## Li4SSe in R-3m
LDA results
remark: doubtful: it includes the strain energy of another functional's geometry
formation energy: -1.4 eV per atom

## NaLi3H4 in Pm-3m
PBEsol results
formation energy: -0.3 eV per atom

## SrTiNi2Sb2 in R3m
LDA results
remark: doubtful: it includes the strain energy of another functional's geometry
formation energy: -0.6 eV per atom

## Al2AsBi in P3m1
PBE results
formation energy: -0.1 eV per atom

## Al2Ga8As3PSb6 in P1
PBE results
formation energy: -0.2 eV per atom

## ordered Bi2S1.5Te1.5 in C2/m
PBE+D3(BJ) results
formation energy: -0.3 eV per atom

## ordered ZrTe0.5Se1.5, freestanding sheet
PW91 results
remark: doubtful: it includes the strain energy of another functional's geometry
formation energy: -1.3 eV per atom

## Li2La2Si2Ge in Cmc21
PBEsol results
formation energy: -0.7 eV per atom

## IrCuAl3 in P3m1
SevenNet-l3i5 (machine-learned potential) results
formation energy: -0.6 eV per atom

## Ge3C in P3m1
PBE results
remark: doubtful: it includes the strain energy of another functional's geometry
formation energy: 0.6 eV per atom

## Ni6Cd2HgPb3 in P-6m2
r2SCAN results
remark: doubtful: it includes the strain energy of another functional's geometry
formation energy: 0.0 eV per atom

## Mg3ZnCd2Te6 in P31m
r2SCAN results
formation energy: -0.8 eV per atom

## Sn3TiS7Se in Cm, freestanding sheet, 1 layer thick
PBEsol results
remark: doubtful: it includes the strain energy of another functional's geometry
formation energy: -0.6 eV per atom

## β-Si3N4
LDA results
remark: doubtful: it includes the strain energy of another functional's geometry
formation energy: -1.4 eV per atom
measured: formation enthalpy = -828 kJ/mol (powder, 298.15 K, fluorine combustion calorimetry)

## ordered Hf0.5Ti0.5Cl4 in P2
PBE+D3(BJ) results
formation energy: -1.8 eV per atom

## FeNi3 in Pmmn
PBE results
formation energy: -0.1 eV per atom